Simulation summary

| crystal | space group | system | functional | remark | result | measured |
|---|---|---|---|---|---|---|
| cubic SnTe | - | - | r²SCAN+rVV10, quasi-harmonic to first order | - | thermal pressure coefficient αK_T at 300 K calculated with r²SCAN 3.38 MPa/K; Grüneisen parameter γ at 300 K (r2SCAN+vdW) 2.629; r²SCAN orientation-averaged coefficient of linear thermal expansion at 300 K 24.6 10⁻⁶/K | linear thermal expansion coefficient 20.8 10⁻⁶/K (300 K) |
| Mg2SnSiP4 | I-4 | temperature: 900, carriers: electrons, doping: 19 | AMSET, without screening, in r²SCAN with spin-orbit coupling | - | μe (AMSET, 900 K) 23 cm² V⁻¹ s⁻¹; n-type Seebeck coefficient S (10¹⁹ cm⁻³, 900 K, AMSET) -449 uV/K | - |
| RbGe3As3 | Pnma, orthorhombic | - | perturbation theory (r²SCAN) | - | ε_inf specified in the AMSET settings 9.0 | - |
| intermetallic Mn4FeAl5 | P4/mmm, tetragonal | - | DFT-r2SCAN | - | V/N 13.7 Å^3/atom | - |
| tungsten platinum phosphide WPt5P | P4/mmm, tetragonal | - | time-dependent r²SCAN | - | TDDFT principal electron energy-loss peak position 29.2 eV | - |
| gamma-TeO2 | - | - | DFT-HSE06 | - | computed min. direct gap 4.58 eV; computed band-gap energy (incl. SOC) 4.12 eV; ρ_calc 5.37 g/cm³; formation energy ΔEcp relative to the most competing phases 11 meV atom⁻¹ | TeO2 (P41212): density 5.9 g/cm³; TeO2 (alpha-TeO2 (paratellurite), P41212): smallest direct gap 3.79 eV (powder, diffuse reflectance spectroscopy); TeO2 (α, P41212): optical gap 3.75 eV |
| Sr3VO6 | Cmc21 | - | HSE06, on the structure from r²SCAN | - | electronic part of the relative permittivity (εel) 5.08 | - |
| bismuth titanium ruthenium oxide BiTiRuO6 | P312, trigonal | temperature: 300 | DFT-PBEsol | - | PBEsol-BTE ratio of four-phonon to total scattering for heat-transporting modes at T = 300 K 11.8 %; Λ50 (PBEsol phonon BTE, 300 K) 21.1 nm | - |
| CdAlSbTe | R3m, rhombohedral | temperature: 600, bands: hse06, doping: 19 | r²SCAN's bands fitted to HSE06's (with spin-orbit coupling) | - | signed HSE06+SOC energy gap of the underlying bands (negative = overlap) 1.74 eV | - |
| Mg2GaSbO6 | R3, rhombohedral | - | DFT-r2SCAN | without LO-TO splitting | highest optical phonon frequency at Γ 718 1/cm | - |
| BiCrO3 | C2/c | - | DFT-HSE06 | - | computed Eg 2.88 eV | band gap 1.4 eV (monoclinic distorted perovskite, powder, soft X-ray emission and absorption) |
| TlMnF4 | C2/c | - | r²SCAN+U | - | bulk modulus 38 GPa | - |
| cubic BAs | F-43m | - | DFT-r2SCAN | - | r2SCAN-BTE phonon thermal conductivity at 300 K, maximised over all directions 1408.43 W/(m·K) | - |
| Sc2B3C2 | Cmmm, orthorhombic | - | DFT-r2SCAN | - | formation energy per atom -0.65 eV atom⁻¹ | - |
| CuGaSeS | I2_12_12_1, orthorhombic | - | derived from AMSET without the carriers' screening of phonons (r²SCAN's bands fitted to HSE06's, with spin-orbit coupling), and from the phonons' Boltzmann equation (r²SCAN) | - | ZT at optimal n-type doping (T = 300 K, calculated κL) 0.0202 | - |
| calcium titanium nitride CaTi2N3 | Immm, orthorhombic | - | DFT-r2SCAN | - | computed Eg 0.00 eV | - |